Calculated properties

| formula | space group | case | functional | work function [eV] | measured |
|---|---|---|---|---|---|
| Ti4NbC4 | I4/m | (110) surface, ending in half a plane of Nb over TiC | DFT (r2SCAN) | 3.10 | - |
| hexagonal Ge2Sb2Te5 | P-3m1 | (01-11) surface, ending in half a plane of Te over Te and Sb | r²SCAN+rVV10 | 4.84 | Ge2Sb2Te5 (metastable rock salt, Fm-3m): work function 5.1 eV (film, (111) face, laser photoemission) |